PdCo in R-3m, -1.5% biaxial strain in the (0001) plane by AM05 (remark: not the ground state) -> DOS near EF (about ±0.4 eV) 1.470 states/eV per atom, maximum atom-resolved spin moment 1.910 μB [experiment: unstrained PdCo (phase not stated): ordered moment 2 μB (for Co, neutron diffraction)]
ZnCoTe2 in Pmmm, on the lattice of ZnMnTe2 by GGA-PBEsol -> net magnetic moment μ 0.0 μB per atom
Pb2ZrTiO6 in Pmm2, #25, [010] axis strained uniaxially by -1.5% by GGA-PBEsol -> longest Zr–neighbour distance in the first coordination sphere 2.349 Å, average transverse strain 0.657 %
scheelite-type BiAsO4, (001) plane strained biaxially by +1% by GGA-PBE -> orientationally averaged effective hole mass (harmonic average) 1.068 mₑ, strain energy Es 1.610 meV/atom, mean in-plane normal stress in the tension-positive convention 2.163 GPa
Rh3Ge in Pm-3m, #221 by PET-OMat-S (machine-learned potential) -> bulk modulus K 209 GPa
HfPd2Te4Se2 in P3m1, #156 by DFT-LDA (remark: doubtful: it includes the strain energy of another functional's geometry) -> formation energy -0.5 eV per atom
ordered Cd0.2Zn0.8S in P3m1, #156, (0001) plane strained biaxially by -2% by r²SCAN -> orientationally averaged effective hole mass (harmonic average) 0.660 mₑ, strain energy Es 7.930 meV/atom, mean in-plane normal stress in the tension-positive convention -2.976 GPa
MoFeCo2P2 in P-62m, #189, [0001] axis strained uniaxially by +3% by SevenNet-0 (machine-learned potential) -> strain energy Es 3.970 meV/atom, uniaxial stress (tension positive) 3.826 GPa
GaB2As2Sb in P3m1, #156 by DFT-LDA -> Debye temperature ΘD from the average sound velocity 454.5 K
TaNiAl2 in I4/mmm by PET-OMat-S (machine-learned potential) (remark: without LO-TO splitting) -> highest optical phonon frequency at Γ 314 1/cm
NaAg3S2 in Fd-3m by HSE06@PBE -> theoretical smallest direct gap 2.106 eV
MgSiSb2 in R-3m, #166 by r²SCAN (remark: doubtful: it includes the strain energy of another functional's geometry) -> energy relative to the Pna21 phase 191.4 meV/atom
wurtzite ZnSe, ε_biax = +1.5% in the (0001) plane, all other strains zero by GGA-PBEsol -> orientationally averaged effective hole mass (harmonic average) 0.231 mₑ, strain energy Es 4.295 meV/atom, mean in-plane normal stress in the tension-positive convention 2.175 GPa [experiment: unstrained ZnSe (phase not stated): hole mass 0.6 m_e (300 K, zincblende and wurtzite not distinguished)]
Ge2Sb2S5 in P-3m1, #164 by DFT-LDA -> atomic volume 21 Å3/atom
W3Ag in P2/m, #10 by PET-OMAD-S (machine-learned potential) -> bulk modulus K 257 GPa
Y2Fe5Co12 in R-3m, #166 by GGA-PBE -> formation energy -0.1 eV per atom
WSSe in Cm, #8, (100) plane strained biaxially by -1.6% by DFT-LDA -> orientationally averaged effective hole mass (harmonic average) 0.828 mₑ
Ti5VO10 in Amm2, #38 by GGA-PBE (remark: doubtful: it includes the strain energy of another functional's geometry) -> formation energy -2.9 eV per atom
ordered Hf0.5Ti0.5O2 in Pc, #7 by GGA-PBE -> atomic volume 11 Å3/atom
AlIn in R-3m by GGA-PBE -> DOS near EF (about ±0.2 eV) 0.466 states/eV per atom, mean carrier speed at the Fermi energy 13.19 10⁵ m/s, arithmetic mean of the Voigt and Reuss shear moduli 5.33 GPa, isotropic Young's modulus in the Voigt–Reuss–Hill (VRH) scheme 15.40 GPa, Poisson's ratio (Hill) 0.445, polycrystalline longitudinal sound velocity 3.195 km/s
FePtNi2 in R-3m, #166, [0001] axis strained uniaxially by +1% by GGA-PBEsol -> lattice parameter along the a axis 2.600 Å, c-axis lattice parameter 24.88 Å, theoretical density 12.59 g cm⁻³, mean nearest-neighbour distance 2.492 Å, shortest bond length from Ni to its first coordination sphere 2.456 Å, longest Ni–neighbour distance in the first coordination sphere 2.666 Å
2H-CuGaO2 in P63/mmc by PET-OMat-S (machine-learned potential) -> atomic volume 11 Å3/atom [experiment: CuGaO2 (R-3m): volume 11.32 Å³/atom (diffraction)]
Sc2GaN3 in P63/mmc, #194 by r²SCAN -> E − E(P3m1 order, 17% unlike pairs) -0.255 meV/atom
δ-Sb2Te by GGA-PBEsol (remark: doubtful) -> DOS near EF (about ±0.2 eV) 0.082 states/eV per atom